Volume: theory against experiment

BaCu2(PO4)2·H2O (P212121). Calculations give 11.49 Å³/atom with r2SCAN+U and 11.5 Å³/atom with r2SCAN meta-GGA. Measurements give 11.44 Å³/atom (293 K, diffraction).

C22H18B2 (P21/c). Calculations give 9.073 Å³/atom with r2SCAN+D4, 9.312 Å³/atom with HSE06+D3 and 9.015 Å³/atom with rVV10. Experiment gives 9.31 Å³/atom (108 K, diffraction).

NiCO3 (R-3c). Calculations give 8.35 Å³/atom with DFT-LDA, 9.04 Å³/atom with HSE06 hybrid DFT, 9.14 Å³/atom with r2SCAN+U, at 300 K with vibrations, 9.345 Å³/atom with SevenNet-l3i5 (machine-learned potential), 8.9 Å³/atom with r2SCANh, 9.02 Å³/atom with PBE0, 9.22 Å³/atom with rVV10 and 8.746 Å³/atom with DFT (PBEsol). Experiment gives 8.98 Å³/atom (diffraction) and 9.05 Å³/atom (diffraction).

Ce4Pd10In21 (C2/m). Calculations give 21.54 Å³/atom with r2SCAN meta-GGA. Experiment gives 21.08 Å³/atom (diffraction).

C16H20N2O8 (P-1). Calculations give 8.41 Å³/atom with r2SCAN+rVV10. In the lab it is 8.92 Å³/atom (293 K, diffraction).

Rb2O3 (I-43d). Calculations give 20.68 Å³/atom with DFT (PBE). Measurements give 20.03 Å³/atom (diffraction).

C3H4N6O2 (P21/c). Calculations give 9.54 Å³/atom with r2SCAN+rVV10. Experiment gives 10.23 Å³/atom (295 K, diffraction).

NaCeP2Se6 (P21/c). Calculations give 26.47 Å³/atom with PBE0, 23.61 Å³/atom with DFT-LDA, 25.69 Å³/atom with revTPSS, 26.54 Å³/atom with HSE06 hybrid DFT, 24.48 Å³/atom with PBE+D3, 25.74 Å³/atom with SCAN, 26.63 Å³/atom with DFT (PBE) and 25.99 Å³/atom with r2SCAN meta-GGA. Measurements give 25.52 Å³/atom (293 K, diffraction).